DFT results

Within r2SCAN, monoclinic Sr5Ti2N6 in C2/c, no. 15 is found to have a modulus of rigidity of 31 GPa and an elastic modulus of 81 GPa.

Within r2SCAN, BaMg2Bi2 in P-3m1 (elements: metals) (remark: another defect is cheaper) is found to have a lowest energy change on exchanging the positions of two dissimilar atoms of 2.89 eV.

In experiments on HfO2 (P21/c), the density is 10.108 g/cm³ (monoclinic, baddeleyite type, 298 K, X-ray density) and the cohesive energy is 7.6959 eV per atom (monoclinic, 0 K). Within r2SCAN+rVV10, monoclinic HfO2 in P21/c is found to have a crystallographic density Dx of 10.21 g/cm^3, an energy above the convex hull of competing phases of -401 meV atom⁻¹ and a cohesive energy of the solid of 7.99 eV atom⁻¹.

Within r2SCAN, rhombohedral Y2Zr2N3 in R-3m, no. 166 is found to have an average volume per atom of 15.3 Å3/atom.

Within r2SCAN, orthorhombic Pt3Sn2 in Cmcm, no. 63 is found to have an enthalpy of formation of -0.50 eV atom⁻¹.

Within the study of doping limits (r2SCAN+rVV10, against HSE06's band edges), tetragonal Cd2SiS4 in I-42m, no. 121 is found to have an E_CBM − E_pin for n-type doping of 0.45 eV, an E_pin(p-type) − E_VBM of 0.68 eV and a higher of the two doping limits, each measured into the gap from its band edge of 0.68 eV.

Within HSE06 with spin-orbit coupling, orthorhombic ScAsTe in Pnma, no. 62 is found to have a theoretical energy band gap of 0.47 eV.

Within r2SCAN+rVV10, monoclinic Ag2HgGeSeS3 in Cm, no. 8 is found to have an enthalpy of formation of -0.26 eV atom⁻¹.

Within r2SCAN, cubic UNi2Sn is found to have a crystallographic density Dx of 11.54 g/cm^3, an energy above the convex hull of competing phases of 45 meV atom⁻¹, a cohesive energy of the solid of 4.77 eV atom⁻¹ and a N(EF) of 1.26 per eV per atom.

orthorhombic SrRhSn4 (010) in Cmcm, no. 63 was studied in RPBE, where its work function φ equals 3.96 eV.

Within r2SCAN, monoclinic NbW4 (40-1) in C2/m, no. 12 is found to have a ΔE_ads of undissociated CO2 at the r²SCAN level of -2.15 eV.

Within r2SCAN, trigonal CaPdTeO6 in P-31c, no. 163 is found to have a B0 of 113 GPa.

Within r2SCAN+U, the (11-1) surface of Na3BiNi2O6 in C2/m is found to have a surface formation energy of 1.01 J m-2.

Within r2SCAN+rVV10, hexagonal Zr5Sn3C (11-22) in P6_3/mcm, no. 193 is found to have a work function φ of 3.79 eV.

triclinic HgZn7Ti8N16 in P1, no. 1 was studied in r2SCANh, where its theoretical energy band gap equals 3.23 eV.

Within r2SCAN, Th2Cu7Ga3 in P2/m is found to have a crystallographic density Dx of 9.69 g/cm^3, an energy above the convex hull of competing phases of 6 meV atom⁻¹, a cohesive energy of the solid of 4.31 eV atom⁻¹ and a N(EF) of 0.44 per eV per atom.

orthorhombic TaPdPt2 (001) in Pmmn, no. 59 was studied in RPBE, where its E_ads(H) from RPBE equals -0.31 eV, its E_ads(S) from RPBE equals -1.587 eV and its RPBE adsorption energy of H relative to that of S equals 1.28 eV.

monoclinic HfP2O7 in P2_1/c, no. 14 was studied in HSE06, where its theoretical smallest direct band-gap energy Eg,dir equals 7.12 eV.

Within r2SCAN, Co25Ni4 in I-43m is found to have an enthalpy of formation of 0.06 eV atom⁻¹.

tetragonal SrAl2Te4 in I422, no. 97 was studied in a search for surface states (r2SCAN+rVV10), where its theoretical in-gap extent of unoccupied surface states below the bulk CBM equals 0.00 eV, its theoretical extent of occupied surface states into the band gap equals 0.00 eV and its theoretical part of the energy gap Eg taken up by surface states equals 0.00 eV.

tetragonal ZrNi2Si2 (103) in I4/mmm, no. 139 was studied in the study of adsorption in HSE06 (starting from r2SCAN's structures), where its HSE06 ΔE_ads(H) equals -0.41 eV, its E_ads of CH3 (HSE06) equals 0.26 eV and its atomic hydrogen adsorption energy minus CH3 adsorption energy with the HSE06 hybrid functional equals -0.66 eV.

Experiment gives LaCl3 (P63/m) a formation enthalpy of -1071 kJ/mol (hexagonal). Within r2SCAN, hexagonal LaCl3 in P6_3/m, no. 176 is found to have an enthalpy of formation of -2.79 eV atom⁻¹.

Within r2SCAN, La3BiO6 in P21/m is found to have a B0 of 113 GPa.

As measured, MoGe2 (phase not stated) has a band gap of 0 eV (metallic, no gap). Within r2SCAN, β-MoGe2 is found to have a theoretical energy band gap of 0.00 eV.

Within r2SCAN, against HSE06's band edges, Ni incorporated on the Ag sublattice in wurtz-stannite Ag2CdSiS4 is found to have a position of the defect's donor level below E_CBM of 1.32 eV, an acceptor CTL w.r.t. VBM of 2.20 eV, a deepest defect level measured from the nearest band edge of 0.88 eV, a defect PL peak position of 1.09 eV and a classical capture barrier of 1.27 eV.

α-NiMoO4 was studied in r2SCAN+U, where its crystallographic density Dx equals 4.92 g/cm^3 and its energy above the convex hull of competing phases equals -61 meV atom⁻¹.

NaAs in P212121 was studied in r2SCAN, where its crystallographic density Dx equals 3.37 g/cm^3, its energy above the convex hull of competing phases equals -23 meV atom⁻¹ and its cohesive energy of the solid equals 2.49 eV atom⁻¹.

Within r2SCAN, orthorhombic HfRhGa2 in Cmcm, no. 63 is found to have a B0 of 159 GPa.

Experiment gives TiFe6Ge6 (P6/mmm) a volume of 13.37 Å³/atom (diffraction). hexagonal TiFe6Ge6 in P6/mmm, no. 191 was studied in r2SCAN, where its average volume per atom equals 13.6 Å3/atom.

orthorhombic SrAcRh in Pmmn, no. 59 was studied in r2SCAN, where its modulus of rigidity equals 14 GPa and its elastic modulus equals 35 GPa.

Within PBEsol, F in dilute solid solution in orthorhombic Zr4GaC2 in Cmcm, no. 63 is found to have a ΔH_sol(F on C site) of -3.85 eV, an enthalpy of solution of F substituting for C at the solubility limit of 0.84 eV and a volume change per F atom substituting for C of 1.9 Å^3.

Within r2SCAN, monoclinic Sc3FeGe3 (20-1) in C2/m, no. 12 (remark: on (20−1), with the saddle 0.03 eV below the gas) is found to have an energy barrier for dissociating gaseous NH3 on the surface (r²SCAN) of 0.00 eV.